Calculated properties

Na2BiInSe4 [P2/m]
functional: r²SCAN
computed largest energy gap near the Fermi level: 1.010 eV
computed E_gap (HOMO-LUMO): 1.010 eV

PdSnS4 [C2/m], neutral S antisite on the Sn site (S_Sn), calculated in a cell of 36 atoms
functional: LDA
computed largest energy gap near the Fermi level: 0.487 eV
computed E_gap (HOMO-LUMO): 0.487 eV

Li3TaO4 [P2/c], Li-site Mg (Mg_Li) (site 3 of 3), 1 out of 12
functional: DD-RSH-CAM
remark: doubtful: the moment doesn't fit the electron count, so bands are partly filled on this k-mesh
computed largest energy gap near the Fermi level: 5.666 eV
computed E_gap (HOMO-LUMO): 0.000 eV
cell spin magnetic moment: 0.750 μB
highest spin moment of any atom: 0.185 μB
experiment: undoped Li3TaO4 (alloy, Fm-3m): band gap 4.65 eV

GaAl4P4Sb [Cm]
functional: r²SCAN
computed largest energy gap near the Fermi level: 0.308 eV
computed E_gap (HOMO-LUMO): 0.308 eV

Mg3Zn5S5Se3 [P3m1], Se-site As (As_Se) (site 3 of 3), 1 out of 12
functional: GGA-PBEsol
remark: doubtful: the moment doesn't fit the electron count, so bands are partly filled on this k-mesh
computed largest energy gap near the Fermi level: 1.107 eV
computed E_gap (HOMO-LUMO): 0.000 eV

Cd3Hg2Se4Te [P1], Hg-site Al (Al_Hg) (next to 2 Se and 2 Te), 1 out of 6
functional: r²SCAN
computed largest energy gap near the Fermi level: 0.420 eV
computed E_gap (HOMO-LUMO): 0.000 eV

InGaSSe [C2/m], neutral vacancy on the Ga sublattice (V_Ga), calculated in a cell of 24 atoms
functional: GW (G0W0 from r2SCAN)
computed largest energy gap near the Fermi level: 1.277 eV

MgGa2SnO6 [P-3m1], neutral vacancy on the Sn sublattice (V_Sn), calculated in a cell of 40 atoms
functional: HSE
remark: doubtful: the moment doesn't fit the electron count, so bands are partly filled on this k-mesh
computed largest energy gap near the Fermi level: 1.579 eV
computed E_gap (HOMO-LUMO): 0.000 eV
cell spin magnetic moment: 3.5 μB
highest spin moment of any atom: 0.490 μB

MgCdGe2P4 [I-4]
functional: HSE
computed largest energy gap near the Fermi level: 2.184 eV
computed E_gap (HOMO-LUMO): 2.184 eV

GeSbF5 [P1], Sb-site Sn (Sn_Sb) (site 2 of 2), 1 out of 4
functional: RS-DDH
remark: doubtful
computed largest energy gap near the Fermi level: 2.932 eV

YAgZrS4 [Imma], Cl substituting for S (next to 1 Ag, 2 Y and 1 Zr), 1 in 16
functional: SCAN+rVV10
computed largest energy gap near the Fermi level: 0.993 eV
computed E_gap (HOMO-LUMO): 0.000 eV

Y6MoO12 [R-3]
functional: GGA-PBEsol
computed largest energy gap near the Fermi level: 2.318 eV
computed E_gap (HOMO-LUMO): 2.318 eV